Within r2SCAN, monoclinic ZnCd₂MgSb₄ (Pc, no. 7) is found to have an average volume per atom of 27.9 Å³ per atom.
Within r2SCAN, orthorhombic SnSr₃S (Pnma, no. 62) is found to have an average volume per atom of 35.6 Å³ per atom.
hexagonal ZnBaOS (P6₃mc, no. 186) was studied in r2SCAN, where its average volume per atom equals 21.5 Å³ per atom. When ZnBaOS (Cmcm) is measured, the volume is 19.47 Å³/atom (240 K, diffraction).
Within r2SCAN+U, monoclinic WCuO₄ (P2₁/c, no. 14) is found to have an average volume per atom of 14.9 Å³ per atom. Measurements on WCuO4 (P-1) find a volume of 11.10 Å³/atom (diffraction).
tetragonal In₃KSe₄ (I422, no. 97) was studied in r2SCAN+rVV10, where its average volume per atom equals 27.5 Å³ per atom.
CdSn3GeTe4Se (P3m1) was studied in r2SCANh, where its average volume per atom equals 31.4 Å³ per atom.
Ni3PtSi4 (P21/m) was studied in r2SCAN, where its average volume per atom equals 12.7 Å³ per atom.
triclinic Be₅La₄B₁₁O₂₇F (P1, no. 1) was studied in r2SCAN+rVV10, where its average volume per atom equals 8.5 Å³ per atom.
Within PBEsol, rhombohedral Y₄Ba₃O₉ (R3, no. 146) is found to have an average volume per atom of 16.7 Å³ per atom.
hexagonal GaNi (P6/mmm, no. 191) was studied in r2SCAN, where its average volume per atom equals 13.9 Å³ per atom. Experimentally, GaNi (Pm-3m) has a volume of 12.02 Å³/atom (diffraction).
Within r2SCAN, cubic RhAsSe (P2₁3, no. 198) is found to have an average volume per atom of 17.7 Å³ per atom.
monoclinic In₂Cu₂Te₃S (C2, no. 5) was studied in r2SCAN+rVV10, where its average volume per atom equals 27.4 Å³ per atom.
orthorhombic ZnSi₂O₅ (Pnnm, no. 58) was studied in r2SCAN, where its average volume per atom equals 10.9 Å³ per atom.
Within r2SCAN, monoclinic ScAsS₃ (P2₁/m, no. 11) is found to have an average volume per atom of 22.3 Å³ per atom.
monoclinic ZrSc₃N₃ (Cm, no. 8) was studied in r2SCAN, where its average volume per atom equals 13.4 Å³ per atom.
hexagonal FeBaO₃ (P6₃/mmc, no. 194) was studied in r2SCAN, where its average volume per atom equals 12.9 Å³ per atom. When FeBaO3 (R3m) is measured, the volume is 13.08 Å³/atom (293 K, diffraction).
Within r2SCAN+D4, monoclinic La₂HPO₂ (Cm, no. 8) is found to have an average volume per atom of 17.4 Å³ per atom.
Within r2SCAN, hexagonal Bi₇Rh₂Hf₁₈ (P6̄2m, no. 189) is found to have an average volume per atom of 22.2 Å³ per atom.
Within PBEsol, trigonal Li₂Ba₃ZrP₄O₁₆ (P3̄, no. 147) is found to have an average volume per atom of 14.2 Å³ per atom.
orthorhombic SnAl₃LiSb₂ (Imm2, no. 44) was studied in HSEsol, where its average volume per atom equals 25.7 Å³ per atom.
Within r2SCAN, orthorhombic Al₈CdNi₆Tb₂Si (Cmmm, no. 65) is found to have an average volume per atom of 15.1 Å³ per atom.
Within r2SCAN+rVV10, rhombohedral Ge₄O₃F₉ (R3, no. 146) is found to have an average volume per atom of 12.3 Å³ per atom.
Within r2SCAN+rVV10, pyrite-type MgTe₂ is found to have an average volume per atom of 29.2 Å³ per atom. In experiments on it, the volume is 28.89 Å³/atom (diffraction).
monoclinic Sc₄SbSeBr₄ (P2/m, no. 10) was studied in r2SCAN, where its average volume per atom equals 26.4 Å³ per atom.
MgTe8 (P1) was studied in r2SCAN+rVV10, where its average volume per atom equals 33.3 Å³ per atom.
Within r2SCAN, orthorhombic BiLa₃O₇ (Cmcm, no. 63) is found to have an average volume per atom of 16.0 Å³ per atom.
Within r2SCAN+U, orthorhombic VTiTlO₅ (Pnma, no. 62) is found to have an average volume per atom of 13.4 Å³ per atom.
monoclinic Hf₄Pt₅GeS₂₀ (C2/m, no. 12) was studied in r2SCAN+rVV10, where its average volume per atom equals 20.9 Å³ per atom.
Within optB86b-vdW, tetragonal ThLiSb₂ (I4/mmm, no. 139) is found to have an average volume per atom of 25.4 Å³ per atom.
tetragonal MgLa₈ (I4/mmm, no. 139) was studied in PBEsol, where its average volume per atom equals 32.8 Å³ per atom.
Within r2SCAN+rVV10, monoclinic SnSbSe₃ (P2₁/m, no. 11) is found to have an average volume per atom of 26.7 Å³ per atom.
cooperite (PtS) was studied in HSE06, where its average volume per atom equals 18.6 Å³ per atom. Experiment gives it a volume of 18.36 Å³/atom (diffraction).